Simulation summary

[PBEsol] BaTiSe3 (Amm2): volume = 25.3 Å³ per atom
[r2SCAN] 4H-SiC: volume = 10.3 Å³ per atom [experiment: SiC (R3m): volume = 10.36 Å³/atom (diffraction)]
[PBE] ScInSn2Al2O8 (Pm), at 3 GPa: volume = 12.5 Å³ per atom
[PET-MAD-S 1.6 (machine-learned potential)] B2 CsCl: volume = 35.5 Å³ per atom [experiment: volume = 34.84 Å³/atom (diffraction)]
[PBE] monoclinic ordered In0.5Al1.5O3 (Cm, monoclinic), +0.5% biaxial strain in the (001) plane: mean electron effective mass = 0.33 electron masses
[PBEsol] ordered MoS1.5Se0.5, 2D slab, -0.5% biaxial strain in its plane: mean distance to the nearest neighbour = 2.406 Å, height between the outermost atoms = 3.283 Å, shortest distance from Mo to its first shell of neighbours = 2.381 Å, longest distance from Mo to its first shell of neighbours = 2.514 Å
[HSE06] monoclinic ScSbSeTe2 (Cm, monoclinic) (remark: doubtful: the step to a band edge, which was taken from another method's bands, may not hold here): calculated band gap = 0.54 eV
[PBE] orthorhombic ordered Hf0.25Ti0.75Si (Pmmm, orthorhombic), +3% biaxial strain in the (010) plane (remark: doubtful: the k-mesh, or the interpolation on it, may be too coarse): density of states within about 0.2 eV of the Fermi level = 0.534 states/eV per atom
[PBEsol] orthorhombic BaSrZrTiO6 (Pmm2, orthorhombic): formation energy = -3.31 eV per atom
[PBE+D3(BJ)] WMoS3Se (Cm): calculated band gap = 0.75 eV
[GW (G0W0 from LDA)] MgCl2 (P42/mnm), -1% biaxial strain in the (001) plane: calculated band gap = 7.14 eV [experiment: unstrained MgCl2 (R-3m): band gap = 9.2 eV]
[HSE03] rhombohedral AlInGa2O6 (R3, rhombohedral): calculated band gap = 3.80 eV
[PET-MAD-S 1.6 (machine-learned potential)] tetragonal Ba2InSbO6 (P4/mmm, tetragonal): bulk modulus = 132 GPa
[r2SCAN] orthorhombic ordered Sc0.5In0.5N (Pmn2_1, orthorhombic), +0.8% uniaxial strain along [001]: static dielectric constant = 11.8
[r2SCAN+rVV10] trigonal ordered ReSe0.5Te1.5 (P3m1, trigonal): net magnetic moment = 0.31 μB per atom
[PBEsol] monoclinic ScGaAl2N4 (Cm, monoclinic): transverse speed of sound in a polycrystal = 4.434 km/s, elastic Debye temperature = 651.9 K
[revPBE] C15 MgZn2: volume = 17.0 Å³ per atom [experiment: MgZn2 (P63/mmc): volume = 16.23 Å³/atom (diffraction)]
[Stillinger-Weber (force field)] Zn2SSe (Cm): volume = 21.5 Å³ per atom
[PBEsol] Sr2ZrTiO6 (I4/m): lowest optical phonon at the zone centre (negative if imaginary) = -31.99 cm⁻¹, mean electronic relative permittivity = 5.388, long-wavelength refractive index (mean over directions) = 2.321, birefringence (extraordinary less ordinary index) = 0.020
[PBEsol] tetragonal GeZrSi2O8 (I-4m2, tetragonal): volume = 10.2 Å³ per atom
[r2SCAN+D3(BJ)] HfPtSSe3 (P3m1): formation energy = -1.08 eV per atom
[rev-vdW-DF2] orthorhombic ordered Sc0.75In0.25N (Pmmm, orthorhombic): volume = 11.7 Å³ per atom
[PBE] monoclinic Ta2O5 (C2/m, monoclinic): lattice constant a = 8.684 Å, lattice constant b = 6.737 Å, lattice constant c = 5.951 Å, density = 5.648 g/cm³, mean distance to the nearest neighbour = 1.889 Å, β of the conventional cell = 131.7 ° [experiment: Ta2O5 (phase not stated): density = 8.2 g/cm³ (given as specific gravity)]
[PBE] monoclinic Zn6S5Te (Cm, monoclinic), +1% uniaxial strain along [100]: longest distance from Zn to its first shell of neighbours = 2.614 Å, mean transverse strain = -0.280 %
[PW91] hexagonal LiIO3, +2% biaxial strain in the (0001) plane, other dimensions held: energy relative to the unstrained cell = 3.855 meV/atom, mean in-plane stress, positive in tension = 2.295 GPa
[PBE+D3(BJ)] SnBi2P2I2 (R3m): volume = 28.5 Å³ per atom
[PET-MAD-S 1.6 (machine-learned potential)] trigonal Al4ZrC4 (P-3m1, trigonal), -2% uniaxial strain along [1-100]: volume = 11.7 Å³ per atom
[LDA] AlB2P3 (Cmcm): calculated band gap = 0.18 eV
[PET-MAD-S 1.6 (machine-learned potential)] HfSSe, 2D slab: lowest optical phonon at the zone centre (negative if imaginary) = 116.2 cm⁻¹
[PBEsol] NbMoS4, sheet: lattice constant a = 3.233 Å, lattice constant b = 5.609 Å, mean distance to the nearest neighbour = 2.409 Å, height between the outermost atoms = 3.114 Å, shortest distance from Mo to its first shell of neighbours = 2.401 Å, longest distance from Mo to its first shell of neighbours = 2.407 Å
[LDA] Co3NiSi8 (Pmmm), +3% uniaxial strain along [001]: density of states within about 0.4 eV of the Fermi level = 0.288 states/eV per atom
[PBE] YScO3 (R-3c): lowest optical phonon at the zone centre (negative if imaginary) = -171.0 cm⁻¹